Computed values

PBEsol+D3(BJ) gives 2H-silver aluminate ([0001], [11-20] shear strain component = +2.25%) a theoretical smallest valence-to-conduction band gap at the same k-point of 2.564 eV. r²SCAN gives Mo3Ni2O8 (P6_3mc, #186) ((0001) in-plane biaxial strain of +2%) (remark: doubtful: this method may have relaxed the cell to another structure than the given one) an average DOS within approximately ±0.4 eV of the Fermi level of 0.293 states/eV per atom, a spin polarization near the Fermi level of -56.80 %, a highest spin moment of any atom of 1.649 μ_B, a total energy per atom referenced to zero strain of 10.06 meV per atom and a mean in-plane normal stress in the tension-positive convention of 7.256 GPa. Measurements on unstrained Mo3Ni2O8 (hexagonal, polar honeycomb M2Mo3O8 type, P63mc) find an ordered moment of 1.47 μB (single crystal, for Ni, 2 K, single-crystal neutron diffraction). DFT-LDA gives Al4AgPt2Ni (Pmmm, #47) an average DOS within approximately ±0.2 eV of the Fermi level of 0.296 states/eV per atom. DFT-LDA predicts that AlNi2Cd (P4/mmm, #123) has a cell volume per atom of 12.7 Å^3/atom.